DFT results

[LAK] GaYN2 [No. 115] (remark: without LO-TO splitting): highest optical phonon frequency at Γ = 607 cm⁻¹
[DFT-LDA] Ba [No. 229], at 3 GPa (remark: doubtful): D(E) averaged from about 0.2 eV below to about 0.2 eV above E_F = 0.958 states/eV per atom
[GGA-PBEsol] ZnSiN2 [No. 156]: lattice parameter a = 3.041 Å, unit-cell edge length c = 5.206 Å, density = 4.839 g/cm³, mean NN distance = 1.779 Å, shortest N nearest-neighbour distance = 1.653 Å, maximum first-shell N–neighbour separation r_max = 2.080 Å
[GGA-PBEsol] wurtzite InN [No. 186], +2.4% biaxial strain in the (0001) plane: G_VRH = 54.22 GPa, E_Hill = 141.0 GPa, elastic stiffness c11 = 197.8 GPa, elastic stiffness c12 = 86.70 GPa, elastic stiffness c13 = 77.86 GPa, elastic stiffness c33 = 181.0 GPa [lab value: InN (P63mc): C11 = 225 GPa (film, grazing-incidence inelastic x-ray scattering), C13 = 108 GPa (film, grazing-incidence inelastic x-ray scattering), C33 = 265 GPa (film, grazing-incidence inelastic x-ray scattering); unstrained InN (wurtzite, P63mc): C12 = 104 GPa (300 K)]